Cs2Li2GeO4 (P-1): calculated and measured properties

### Volume
| source | value | notes |
|---|---|---|
| r2SCAN meta-GGA | 16.74 Å³/atom | calculated |
| DFT (PBE) | 17.54 Å³/atom | calculated |
| the RPA on the volume (on r2SCAN's orbitals) | 16.51 Å³/atom | calculated |
| experiment | 16.72 Å³/atom | diffraction |